compound & space group & case & method & calculated band gap [eV] & measured \\
\hline
trigonal CdHgSSe (11$\bar{2}$0) & P3m1, No. 156 & 8.5 Å film & r2SCAN & 1.5 & - \\
PtS2 & P-3m1 & sheet, 2 layers & HSE06 & 1.4 & PtS2 (P-3m1): optical gap = 1.6 eV (nanostructure, 1 layer) \\
orthorhombic AlAuP$_{2}$Pt$_{10}$ & Pmmm, No. 47 & - & PBE & 0.0 & - \\
trigonal CdHg$_{5}$S$_{6}$ & P31m, No. 157 & - & PBE & 0.0 & - \\
hcp thallium & - & - & PBE & 0.0 & band gap = 0 eV (a metal, no gap) \\
orthorhombic silver nitrite & Imm2, No. 44 & freestanding sheet, 5 layers & LDA & 0.5 & - \\
SnO2 & P3121 & (10-10) surface, 10.6 Å film & PBE & 1.3 & bulk SnO2 (rutile, P42/mnm): band gap = 3.62 eV (298 K) \\
rhombohedral CdPbTe$_{2}$ (11$\bar{2}$0) & R$\bar{3}$m, No. 166 & 4.4 Å film & PBEsol & 1.0 & - \\